Calculations on Cd30SnSe21S11 in Cm with r²SCAN+rVV10 yield a cell volume per atom of 27.2 Å³ per atom.
With r²SCAN+rVV10, we obtain for TlAlHf2O7 in Cmcm a cell volume per atom of 10.9 Å³ per atom.
With r2SCAN meta-GGA, we obtain for LiAlSiO4 in Pnma a cell volume per atom of 9.0 Å³ per atom. As measured, LiAlSiO4 (Pna21) has a volume of 11.54 Å³/atom (diffraction).
Calculations on Ge7N8 in Cm with r²SCAN+rVV10 yield a cell volume per atom of 13.4 Å³ per atom.
Calculations on ordered HgTe0.25S0.75 in Pmn21 with r²SCAN+rVV10 yield a cell volume per atom of 27.7 Å³ per atom.
Calculations on NiPd4SnSi in P4/mmm with r2SCAN meta-GGA yield a cell volume per atom of 15.1 Å³ per atom.
Calculations on La3NbO7 in Cmcm with HSE06 hybrid DFT yield a cell volume per atom of 14.9 Å³ per atom. When La3NbO7 (Cmcm) is measured, the volume is 15.01 Å³/atom (diffraction).
Calculations on ordered CoSe0.375S1.625 in Pm with r2SCAN meta-GGA yield a cell volume per atom of 15.0 Å³ per atom.
Calculations on In4SbAs2P in P-42m with r2SCAN meta-GGA yield a cell volume per atom of 29.4 Å³ per atom.
Calculations on RaB2O4 in Pbcn with r²SCAN+rVV10 yield a cell volume per atom of 14.8 Å³ per atom.
Calculations on Hf4ZnPb2 in Cmmm with r²SCAN+rVV10 yield a cell volume per atom of 22.9 Å³ per atom.
With r²SCAN+rVV10, we obtain for Al2Te3 in Cc a cell volume per atom of 31.7 Å³ per atom.
With r2SCAN meta-GGA, we obtain for LiVW3S8 in P63/mmc a cell volume per atom of 18.1 Å³ per atom.
With r2SCAN meta-GGA, we obtain for Ag7Cr4O16 in R-3m a cell volume per atom of 13.2 Å³ per atom.
With r2SCAN meta-GGA, we obtain for Na2Pd3Pt3GeSi3 in Cmmm a cell volume per atom of 16.8 Å³ per atom.
Calculations on Li2HgZn2SnS6 in P-4 with r2SCAN meta-GGA yield a cell volume per atom of 21.8 Å³ per atom.
With r2SCAN meta-GGA, we obtain for TaS2Br2 in C2/m a cell volume per atom of 25.8 Å³ per atom.
Calculations on Lu2MgSiO6 in P21/c with r2SCAN meta-GGA yield a cell volume per atom of 10.1 Å³ per atom.
Calculations on Y2Si3O3N4 in P21 with r2SCAN meta-GGA yield a cell volume per atom of 11.8 Å³ per atom.
Calculations on PbNi37O38 in R-3 with r²SCAN+U yield a cell volume per atom of 9.4 Å³ per atom.
Calculations on MnPd4Cd3 in P21/m with r2SCAN meta-GGA yield a cell volume per atom of 16.4 Å³ per atom.
Calculations on Ru3Ir2ZnSi4 in C2/m with r2SCAN meta-GGA yield a cell volume per atom of 12.7 Å³ per atom.
Calculations on Sc3Ti3N5 in P21/c with r2SCAN meta-GGA yield a cell volume per atom of 11.4 Å³ per atom.
With HSE06 hybrid DFT, we obtain for ordered In0.75Al0.25As in P-43m a cell volume per atom of 26.9 Å³ per atom.